Calculated properties

According to r²SCAN+rVV10, Ta₂O₅(CO₂) [#1] has a volume per atom of 13.6 Å³ per atom.
According to r²SCAN, Nb3Ga2 [P4/mbm] has a theoretical band gap of 0.00 eV.
At the r²SCAN+U level, Li₄Ni₃Pd₃Nb₂O₁₆ [#12] shows a modulus of elasticity in shear of 66 GPa and a Young modulus of 171 GPa.
At the r²SCAN+rVV10 level, Ta₃Te₅ [#11] shows a D_calc of 9.34 g/cm^3, a decomposition energy (negative if stable) of 29 meV per atom, a cohesive energy of 5.08 eV atom⁻¹ and a DOS at the Fermi level of 0.38 per eV per atom.
According to r²SCAN+rVV10, BiGeRuO₇ [#20] has a ΔEf of -1.25 eV atom⁻¹.
According to r²SCAN, Mn₂IrAl [#119] has a ΔEf of -0.58 eV atom⁻¹.
At the an optimally tuned hybrid level, SrPrCuSe₃ [#62] (remark: 4f levels left out) shows a theoretical band gap of 2.30 eV.
According to the RPA on formation and cohesion (on r²SCAN's orbitals), NaScGaZr₂N₅ [#156] has a RPA cohesive energy of 5.73 eV atom⁻¹.
According to r²SCAN, Cu₂MoO₃ [#143] (spin-unpolarized) has a theoretical band gap of 0.00 eV.
According to DD-RSH-CAM, NdPO4 [P21/c] (remark: 4f levels left out) has a theoretical minimum direct energy gap less the fundamental gap with the dielectric-dependent range-separated hybrid DD-RSH-CAM of 0.06 eV.
At the the RPA on formation and cohesion (on r²SCAN's orbitals) level, lanthanum dimolybdate (La₂Mo₂O₉) [#1] shows a RPA formation energy of -2.73 eV atom⁻¹.
According to r²SCAN, Ti5Mn3C [P4/mmm] has a bulk modulus B0 of 126 GPa.
According to r²SCAN, Fe₂Al₃Si [#227] has a modulus of elasticity in shear of 94 GPa and a Young modulus of 229 GPa.
At the r²SCAN+rVV10 level, Y₂SbO₅ [#2] shows a ΔEf of -3.05 eV atom⁻¹.
According to r²SCAN, Zn₃Fe₂GeS₈ [#7] has a ΔEf of -0.66 eV atom⁻¹.
According to r²SCAN, Ge₂N [#6] has a D_calc of 5.31 g/cm^3, a decomposition energy (negative if stable) of 92 meV per atom and a cohesive energy of 4.19 eV atom⁻¹.
At the r²SCAN level, bismuth orthoniobate (BiNbO₄) [#4] shows a D_calc of 5.78 g/cm^3 and a cohesive energy of 5.51 eV atom⁻¹. In the lab, BiNbO4 (phase not stated) shows a density of 7.297 g/cm³ (from XRD lattice parameters).
At the r²SCAN level, LaNb2Sn2 [Cmcm] (no spin) shows a D_calc of 7.38 g/cm^3, a cohesive energy of 5.09 eV atom⁻¹ and a DOS at the Fermi level of 0.813 per eV per atom.
At the r²SCAN level, LaTmMn₂C₂ [#115] shows a D_calc of 7.03 g/cm^3 and a DOS at the Fermi level of 0.35 per eV per atom.
According to AFQMC on the volume (against r²SCAN), KTl₂ScF₆ [#225] has a volume correction ΔV/V from AFQMC of 0.1 %.
At the r²SCAN+rVV10 level, Na₇LiCd₄SnGe₃S₁₆ [#1] shows a ΔEf of -0.94 eV atom⁻¹.
At the HSE level, cooperite (platinous sulfide) shows a volume per atom of 18.6 Å³ per atom. In experiments on it, the volume is 18.36 Å³/atom (diffraction).
At the r²SCAN level, Al₂C [#164] shows a ΔEf of -0.08 eV atom⁻¹.
According to r²SCAN+rVV10, VCu₂Bi [#123] has a maximum on-site magnetic moment of 1.77 Bohr magnetons, a net magnetization of 0.00 T and an absolute value of the spin polarization at EF of 0.00 %.
At the a learned potential, on a structure that the potential relaxed and DFT didn't level, NiPd₂Sb₂ [#72] shows a volume after relaxation with a machine-learning interatomic potential instead of DFT of 17.30 Å³ per atom, a MLFF formation energy E_form of the MLFF-optimised structure without DFT re-optimisation of -0.452 eV atom⁻¹ and a ΔE_MLIP vs. competing phases (MLIP-relaxed, not DFT-relaxed) of 12 meV per atom.
At the GGA-PBEsol level, TiMn₂GaC₂ [#194] shows a ΔEf of -0.44 eV atom⁻¹.
According to r²SCAN, Ta₃Te [#12] has a D_calc of 12.41 g/cm^3, a decomposition energy (negative if stable) of 65 meV per atom, a cohesive energy of 6.68 eV atom⁻¹ and a DOS at the Fermi level of 0.86 per eV per atom.
According to r²SCAN, BaGa₅Si₃ [#129] has a magnetic moment per atom of 0.00 μB per atom.
At the HSE level, Li₂GeIrO₆ [#17] shows a theoretical direct band gap of 1.90 eV.
According to r²SCAN, Ag2Zn2O5 [P1] has a D_calc of 5.82 g/cm^3, a decomposition energy (negative if stable) of 42 meV per atom, a cohesive energy of 3.30 eV atom⁻¹ and a DOS at the Fermi level of 0.19 per eV per atom.
According to r²SCAN+rVV10, Gd₃O₄ [#62] has a volume per atom of 13.9 Å³ per atom.
At the r²SCAN level, Ca₂La₃Ge₅ [#12] shows a volume per atom of 26.0 Å³ per atom.